Simulation summary

crystal	symmetry	system	theory	remark	result	experiment
ordered MgGeSb₁.₅As₀.₅	C2	-	PET-OMat-S+D3(BJ) (machine-learned potential)	-	Voigt–Reuss–Hill shear modulus 18.89 GPa; Hill Young's modulus E_H 49.66 GPa; highest phonon frequency at q = 0 for the cell used in the calculation 287.7 cm^-1; enthalpy of mixing ΔH_mix from the I4̄2d end members MgGeAs₂ and MgGeSb₂ 5.610 meV/atom; ν (Hill average) 0.315; v_L (polycrystal) 3.943 km/s	-
CoPtNi6	P-6m2	neutral Ni vacancy (site 1 of 2), 24-atom cell	PBEsol	-	density of states within about 0.4 eV of the Fermi energy 1.472 states/eV per atom; DOS spin polarization near E_F -65.24 %; total magnetic moment per cell 17.66 μB; largest local spin magnetic moment μ_spin 1.938 μB	-
ordered In₀.₅Ga₀.₂₅Al₀.₂₅Sb	P4̄m2	-	r2SCAN	-	lattice parameter a 4.499 Å; lattice parameter c 12.69 Å	-
CsLiHgSe₂	I4̄m2	Mg substitutional on Li, 1 out of 5	r2SCAN	-	calculated width of the largest electronic gap close to E_F 1.239 eV; calculated HOMO-LUMO gap 0.000 eV	-
Ag₄Sn	I4/m	(101) slab, 10.6 Å thick	PBEsol	-	specific surface energy 1.0 J/m^2	-
Pb2SnSSe2	Imm2	(100) surface, 8.4 Å film	SCAN	doubtful: it includes the strain energy of another functional's geometry	specific surface energy 0.3 J/m^2	-
orthorhombic CaNbO₃	-	-	OFR2	doubtful: it includes the strain energy of another functional's geometry	enthalpy of formation -2.9 eV per atom	-
YNbO4	P2/c	-	MACE-MPA-0 (machine-learned potential)	-	Voigt–Reuss–Hill shear modulus 59.61 GPa; Hill Young's modulus E_H 156.9 GPa; ν (Hill average) 0.316; v_L (polycrystal) 6.445 km/s; transverse elastic wave velocity in the polycrystal 3.340 km/s; elastic Debye temperature θ_D 476.7 K	-
Nb₇WCo₁₆	P4̄3m	-	PBEsol	doubtful: the cell and its end members may not have kept one structure	enthalpy of mixing ΔH_mix from the Fd3̄m end members NbCo₂ and WCo₂ 3.648 meV/atom	-
Ta₅Ru₆Cu	Immm	(001) slab, 13.1 Å thick	r2SCAN	-	specific surface energy 2.6 J/m^2	-
KAcSeTe	R3m	neutral antisite Se on the Te sublattice, 28 atoms per supercell	r2SCAN	-	average outward breathing displacement of the defect's nearest neighbours -0.089 Å; maximum change in position of a host atom 0.114 Å	-
MgZr₂In	I4/mmm	(100) slab, 6.5 Å thick	r2SCAN+SOC	doubtful: it includes the strain energy of another functional's geometry	specific surface energy 1.5 J/m^2	-
Sc₂Ti₃Mn₃P₄	Pmm2	-	PBEsol+DMFT	-	calculated E_gap 0.0 eV	-
Hf₅Zn	Cmmm	(010) slab, 19.4 Å thick	HSE06	-	calculated E_gap 0.0 eV	-
HfO2	Pca21	Pb substituting for Hf, 1 in 8	r2SCANh	-	calculated width of the largest electronic gap close to E_F 3.596 eV; calculated HOMO-LUMO gap 3.596 eV	undoped HfO2 (phase not stated): band gap = 5.65 eV (300 K)
AlSiP₃	Pnma	-	MACE-MPA-0 (machine-learned potential)	-	enthalpy of formation -0.3 eV per atom	-
Si8CGe7	Pm	Sn substituting for Si (site 3 of 8), 1 in 16	LDA	doubtful: it includes the strain energy of another functional's geometry	ΔE_sub 0.8 eV	-
ordered PtS₀.₅SeTe₀.₅	Pm	neutral Se interstitial, 24-atom supercell, referenced to the pure elements	rVV10	-	ΔE_f 2.2 eV	-
Ti₂NbRh₃	P4/mmm	neutral Nb vacancy, 24-atom supercell, referenced to the pure elements	r2SCAN	-	ΔE_f 2.2 eV	-
ordered Sr₀.₂₅Ca₁.₇₅NH	R3m	-	HSE06	-	electron band mass 1.52 mₑ	-
Sr₂Pt₄Ga₃Bi	C222	neutral Ga vacancy (4-fold site), 30-atom supercell, referenced to the pure elements	PBEsol	-	ΔE_f 0.9 eV	-
ordered Ga₀.₅Al₀.₅As₀.₅Sb₀.₅	Cm	(010) slab, 13.3 Å thick	PBEsol	-	density of states within about 0.2 eV of the Fermi energy 0.345 states/eV per atom	-
Ca₂Mn₂P₂N	C2/m	(010) slab, 7.4 Å thick	PBEsol	-	specific surface energy 1.7 J/m^2	-
PtPd₆Au₂	C2/m	(100) slab, 8.3 Å thick	PBEsol	-	density of states within about 0.2 eV of the Fermi energy 1.706 states/eV per atom	-
ordered WS₁.₅Te₀.₅	P2/m	two-dimensional (2D) nanosheet, N = 2 layers	HSE06+D3	-	CBM depth below vacuum 4.2 eV	-
La9AlSn2	P4/mmm	In substituting for Sn, 1 in 4	HSE06	doubtful: it includes the strain energy of another functional's geometry	ΔE_sub 0.6 eV	-
strontium carbonate	Ama2	-	r2SCAN+D4	-	mean atomic volume 14 Å^3/atom	SrCO3 (Pnma): volume = 12.84 Å³/atom (diffraction)
tetragonal Na3SbS4	P-421c	-	HSE06	-	calculated minimum direct band gap 3.173 eV	-
W₂TiMoTe₈	Pmm2	neutral Cu in an interstitial position, 24 atoms per supercell	r2SCAN	-	density of states within about 0.4 eV of the Fermi energy 0.285 states/eV per atom	-
BaMgAsH	P3m1	-	HSE06	-	calculated width of the largest electronic gap close to E_F 2.470 eV; calculated HOMO-LUMO gap 2.470 eV	-
W₂Pd₃Pt₃	C222	-	r2SCAN	-	enthalpy of formation -0.1 eV per atom	-
Ta₂NbWC₄	P4mm	(110) slab, 11.1 Å thick	r2SCAN	-	specific surface energy 1.5 J/m^2	-